1. InAlBP3 (space group P3m1), on the lattice of InAlBAs3: PBEsol (remark: doubtful: the gap is so narrow that the bands may be crossed or inverted) calculated direct band gap 0.049 eV
2. Sb2S2Se (space group R-3m), under 1.5 GPa pressure: HSE12 calculated direct band gap 0.839 eV; vs experiment: Sb2S2Se (alloy, Pnma): band gap = 1.42 eV (film, optical transmission)
3. Sn5CdS6 (space group C2/m), on the lattice of Pb5CdS6: SCAN+rVV10 calculated direct band gap 0.733 eV
4. BaSr2TiSn2O9 (space group P3m1): evGW0@r²SCAN calculated direct band gap 5.581 eV